TaP (I4$_1$md) was studied in r2SCAN, where its calculated E$_g$ equals 0.00 eV. As measured, it has a band gap of 0 eV (metallic, no gap).
BiTlK$_2$I$_4$Br$_2$ (P1) was studied in DD-PBE0, where its calculated E$_g$ equals 3.31 eV.
Within DD-RSH-CAM, La$_2$O$_2$Te (I4/mmm) (ε_[110] = +2.25%, uniaxial) is found to have a calculated E$_g$ of 2.85 eV.
LaSr$_2$NaSe$_4$ (P2/m) was studied in HISS, where its calculated E$_g$ equals 2.58 eV.
ordered Ta$_{0.5}$Nb$_{0.5}$Ti$_{0.5}$Hf$_{1.5}$Si$_2$ (Pm) was studied in r2SCAN+D3(BJ), where its calculated E$_g$ equals 0.00 eV.
CsRbPb2I6 (Pmn21) was studied in HSE06, where its calculated E$_g$ equals 3.14 eV.
Cs2PdS2 (Immm) was studied in HSE06, where its calculated E$_g$ equals 2.25 eV.
AlZr$_2$Y (P4/mmm) was studied in PBEsol, where its calculated E$_g$ equals 0.00 eV.
Within PBEsol, ordered Ga$_{0.25}$Al$_{0.75}$N (P-4m2) (-1.2% (001) biaxial strain) is found to have a calculated E$_g$ of 3.06 eV. Experimentally, Ga0.25Al0.75N (alloy, wurtzite, P63mc) has a band gap of 5.25 eV (film, 300 K, deep-UV photoluminescence).
Within r2SCAN50, Sr4SbTe2Cl (I4/mmm) (-1.2% biaxial strain in the (100) plane) is found to have a calculated E$_g$ of 3.68 eV.
W$_3$V$_2$Ta (Amm2) (lattice fixed to that of TaNb$_2$W$_3$) was studied in HSE06, where its calculated E$_g$ equals 0.00 eV.
Within DSH, Hf$_2$KN$_3$ (P-3m1) is found to have a calculated E$_g$ of 3.08 eV.
delafossite AgInO2 (R-3m) (-1% uniaxial strain along [11-20]) was studied in DSH, where its calculated E$_g$ equals 2.31 eV. Measurements on unstrained AgInO2 (R-3m) find a band gap of 2.0 eV.
Within HSE06, Zn$_2$AuRh$_3$ (P4/mmm) is found to have a calculated E$_g$ of 0.00 eV.
Within GFN1-xTB (tight binding), Si$_5$C (Cm) is found to have a calculated E$_g$ of 0.00 eV.
Within GFN1-xTB (tight binding), ordered Si$_{2.5}$Ge$_{1.5}$C (R3m) (pressurized to 6 GPa) is found to have a calculated E$_g$ of 0.00 eV.
WMoTe4 (Cmm2) was studied in HSE12s, where its calculated E$_g$ equals 1.26 eV.
Within DD-PBE0, Mg$_2$SrS$_3$ (P-3m1) is found to have a calculated E$_g$ of 3.76 eV.
ordered Mg$_{0.75}$Cd$_{0.25}$Te$_{0.25}$S$_{0.75}$ (R3m) was studied in LDA, where its calculated E$_g$ equals 1.62 eV.
Within DD-r2SCANH, GaCuCl$_4$ (I-4) (-2% (001) biaxial strain) is found to have a calculated E$_g$ of 5.51 eV.
Within HSE06, Rh$_3$Hf$_2$Y (P4/mmm) is found to have a calculated E$_g$ of 0.00 eV.
Within mTASK, Hg3NI3 (Pm) is found to have a calculated E$_g$ of 0.52 eV.
Within B3LYP, Al$_2$CdO$_4$ (P-42m) is found to have a calculated E$_g$ of 4.32 eV.
Within HSE06, ScNiAs (F-43m) is found to have a calculated E$_g$ of 0.72 eV.
ZnAu$_3$Y$_4$ (P4/mmm) was studied in LDA, where its calculated E$_g$ equals 0.00 eV.
Within SOGGA, Al$_3$BNP$_3$ (Cm) (pressurized to 4 GPa) is found to have a calculated E$_g$ of 0.00 eV.
Within rVV10+SOC, fluorite-type Al$_2$Pt (Fm-3m) (ε_[111] = -2.4%, uniaxial) is found to have a calculated E$_g$ of 0.00 eV. When unstrained Al2Pt (Fm-3m) is measured, the band gap is 0 eV (a metal, no gap).
InAlAsBi (P-4m2) was studied in r2SCAN, where its calculated E$_g$ equals 0.00 eV.
MoHfZr (I4mm) (lattice fixed to that of ZrNbMo) was studied in optB88-vdW, where its calculated E$_g$ equals 0.00 eV.
Within B3LYP, RuTiTe (F-43m) (lattice fixed to that of TiFeTe) is found to have a calculated E$_g$ of 2.08 eV.
Within r2SCAN0, AsP$_5$ (Cm) is found to have a calculated E$_g$ of 1.50 eV.
Within HSE06, ordered RbAuSe$_{0.5}$S$_{0.5}$ (Amm2) is found to have a calculated E$_g$ of 2.80 eV.